Formula  Symmetry  System  Theory  Mean atomic volume [Å³ per atom]  lab value
perovskite potassium trifluoromagnesate  Pm-3m, cubic  -  SCAN  12.4  volume 12.70 Å³/atom (diffraction)
wurtzite magnesium telluride  -  -  DFT-PBEsol  33.4  volume 32.42 Å³/atom (diffraction)
cubic Rh (metallic rhodium)  Fm-3m, cubic  -  DFT-PBEsol  13.5  volume 13.75 Å³/atom (diffraction)
LaZn  Pm-3m  -1% biaxial strain in the (110) plane  PET-OMat-S (machine-learned potential)  26.2  unstrained LaZn (Pm-3m): volume 26.37 Å³/atom (diffraction)